| compound | space group | case | method | remark | result | experiment |
|---|---|---|---|---|---|---|
| Cd₆SeSTe₄ | P3 | - | r2SCAN | - | hole mass (harmonic mean over directions) 0.253 m_e; energy of mixing from Cd3SeTe2 and Cd3STe2 in the P31m structure -0.541 meV/atom | - |
| laitakarite (Bi₄Se₃) | R3̄m | neutral selenium vacancy defect (6-fold site), Se-rich environment, 28 atoms per supercell | PBE+D3 | doubtful: it includes the strain energy of another functional's geometry | defect formation energy 2.01 eV | - |
| 1T-Sc₂CCl₂ | - | two-dimensional crystal, N = 3 layers | r2SCAN | - | ionization potential 6.13 eV | - |
| TiHf₂CN₂(010) | Imm2 | thickness t = 6.8 Å | PBE | - | mean distance to the nearest neighbour 2.177 Å; distance between the film's outermost nuclei 4.612 Å; shortest distance between two atoms 2.078 Å | - |
| Al₂InP₃(112̄0) | P3m1 | thickness t = 5.9 Å | PBEsol | - | surface energy 0.89 J/m² | - |
| MoW₂S₄Se₂ | - | antimony atom occupying a selenium lattice site (next to 2 Mo and 1 W) in a sheet, 1 of 6 replaced | revTPSS | doubtful: it includes the strain energy of another functional's geometry | substitution energy 2.11 eV | - |
| Hf₂CSi(100) | Pmn2₁ | thickness t = 6.4 Å | PBEsol | - | surface energy 2.32 J/m² | - |
| fluorite-type FeSi₂(111) | - | thickness t = 6.2 Å | PBE | doubtful | net moment 0.00 μB per atom | - |
| WTaC(112̄0) | P3m1 | thickness t = 4.6 Å | PBE | - | density of states within about 0.2 eV of the Fermi level 0.789 states/eV per atom | - |
| Co₃Si₂(112̄0) | P6̄m2 | thickness t = 7.5 Å | PBEsol | - | calculated band gap 0.00 eV | - |
| PdSi | P2₁3 | - | PBE | - | density of states within about 0.2 eV of the Fermi level 0.321 states/eV per atom | - |
| MoWNb | P3m1 | neutral tungsten vacancy defect, 27 atoms per supercell | TPSS | - | density of states within about 0.4 eV of the Fermi level 0.663 states/eV per atom | - |
| ordered W₀.₅Mo₀.₅Te₂ | - | bismuth atom occupying a molybdenum lattice site in a sheet, 1 of 6 replaced | PBE | - | work function 4.57 eV | - |
| AlNi | R3̄m | germanium atom occupying an aluminum lattice site, 1 of 16 replaced | PBE | - | substitution energy 0.51 eV | - |
| NiMn | R-3m | (10-10) surface, 4.9 Å film | PBE | doubtful | work function 4.24 eV | - |
| In₂CS | R3m | - | MACE-MPA-0 (machine-learned potential) | - | volume 21.2 Å³ per atom | - |
| InSb₃Se₃Te₃ | Cm | - | MACE-MPA-0+D3(BJ) (machine-learned potential) | - | shear modulus (Hill average) 14.61 GPa; Young's modulus (Hill average) 38.57 GPa; Poisson's ratio (Hill average) 0.320 | - |
| MgGaInO₄ | R3m | antimony atom occupying a magnesium lattice site, 1 of 4 replaced | optB88-vdW | doubtful: it includes the strain energy of another functional's geometry | substitution energy 6.01 eV | - |
| ordered AlP₀.₂₅As₀.₇₅ | Pmm2 | neutral phosphorus on the arsenic site (site 1 of 2), vs. pure elements, 32 atoms/cell | PET-OMat-S (machine-learned potential) | - | defect formation energy -0.28 eV | - |
| Hg₃AuS₂ | Pmma | - | LDA | doubtful: it includes the strain energy of another functional's geometry | energy of formation -0.01 eV per atom | - |
| HfBa₂S₄ | I4/mmm | lanthanum atom occupying a barium lattice site, dopant: La, 25% | PBE | - | calculated widest gap near the Fermi level 1.223 eV; calculated gap between filled and empty levels 0.000 eV | - |
| ZrTe2 | P-3m1 | Ta substituting for Zr, under +1.5% of biaxial strain in the (0001) plane, 25% Ta | r2SCAN | - | density of states within about 0.4 eV of the Fermi level 0.382 states/eV per atom | - |
| In₄TeSe₂S | P3m1 | neutral tellurium vacancy defect, vs. pure elements, 32 atoms/cell | PBE+D3(BJ) | - | defect formation energy 1.44 eV | - |
| wurtzite ZnS | - | - | PBE | - | lattice constant a 3.852 Å; lattice constant c 6.315 Å | a = 3.811, c = 6.234 Å (wurtzite, artificial material, X-ray diffraction) |
| MnP-type NiSi(110) | - | thickness t = 5.6 Å | PBEsol | - | calculated band gap 0.00 eV | bulk NiSi (Pnma): band gap 0 eV (a metal, no gap) |
| WC-type MoN | P-6m2 | (11-20) surface, 5.7 Å film | PBEsol | - | work function 4.26 eV | MoN (phase not stated): work function 5.33 eV (capacitor top electrode material) |
| B4N2PAs | P3m1 | (11-20) surface, 5.9 Å film | PBE | doubtful: the cells may differ in a second way, such as a distortion that only some of them made, so their differences needn't come from the stated change | electron affinity 3.94 eV | - |
| BiAg₃ | Pm3̄m | lead atom occupying a bismuth lattice site, 1 of 8 replaced | LDA | - | lattice constant a 4.230 Å; mean distance from the doped site to its 12 nearest neighbours 2.978 Å; change in volume per atom -0.453 % | - |
| NaSnN | P63mc | (11-20) surface, 6.6 Å film | PBEsol | - | electron affinity 2.65 eV | - |
| ordered Au₂As₀.₅P₂.₅ | Cm | - | r2SCAN | - | density 8.613 g/cm³; mean distance to the nearest neighbour 2.276 Å; lattice constant a 5.911 Å; lattice constant b 14.55 Å; lattice constant c 4.809 Å; β of the conventional cell 108.4 ° | - |
| MoTi(010) | Cmmm | thickness t = 14.0 Å | PBE | - | mean distance to the nearest neighbour 2.677 Å; distance between the film's outermost nuclei 11.66 Å; shortest distance between two atoms 2.674 Å | - |
| Co(111) | Fm3̄m | thickness t = 6.1 Å | PBE | - | surface energy 2.16 J/m² | Co (Fm-3m): mean surface energy 2.282 J/m² (high temperature, near melting point) |